Computed values

LDA run on TiSnS₄, (110) slab, around 8 Å in thickness, indices relative to the ordered structure's axes, outermost S exchanged for Se finished: ionization potential = 6.2 eV
PW91 run on rhombohedral aluminium sulfide (Al₂S₃) (R3̄c, #167), (101̄0) face, film thickness 3.5 Å finished: ionization potential = 6.3 eV
PBEsol run on (112̄0) trigonal TiSiC₂ surface (P3m1, #156), film thickness 8.1 Å finished: ionization potential = 4.4 eV
HSE06+D3(BJ) run on (112̄0) trigonal ordered InP₀.₅Sb₀.₅ surface (P3m1, #156), film thickness 4.4 Å finished: ionization potential = 5.7 eV
HSE06@PBE run on Ga2AlAs2Sb (Cm), (010) surface, 4.2 Å film finished: ionization potential = 5.6 eV
PBE run on monoclinic Hf₂Sn₂Se₃S₅ (Cm, #8), two-dimensional crystal, 1-layer (remark: doubtful) finished: ionization potential = 6.4 eV
PBE run on B₂CSe, two-dimensional crystal (remark: doubtful) finished: ionization potential = 3.8 eV
HSE06 run on LiP5 (Pna21), (100) surface, 15.8 Å film (remark: doubtful: the cells may differ in a second way, such as a distortion that only some of them made, so their differences needn't come from the stated change) finished: ionization potential = 4.9 eV
PBE run on InScN2 (Pna21), (010) surface, 10.6 Å film finished: ionization potential = 4.5 eV
HSE06@PBE run on WSeTe, two-dimensional crystal, biaxially strained in-plane by +1.2% (remark: doubtful) finished: ionization potential = 5.4 eV
PBE+D3(BJ) run on AgP2BiSe6 (R-3), sheet, 3 layers (remark: doubtful) finished: ionization potential = 5.6 eV
PW91 run on (010) orthorhombic Ti₂N₂O surface (Cmc2₁, #36), film thickness 6.1 Å finished: ionization potential = 4.5 eV
HSEsol run on ZrTiSeS3O2, sheet (remark: doubtful) finished: ionization potential = 5.8 eV
LDA run on (110) zincblende gallium antimonide surface, film thickness 13.0 Å finished: ionization potential = 4.6 eV; vs lab value: ionisation energy = 4.91 eV ((110) face)
rev-vdW-DF2 run on In₃GaSe₃S, two-dimensional crystal finished: ionization potential = 6.1 eV
HSE06@PBE run on (101̄0) trigonal Mg₂SnS₃ surface (P3̄m1, #164), film thickness 13.1 Å finished: ionization potential = 4.6 eV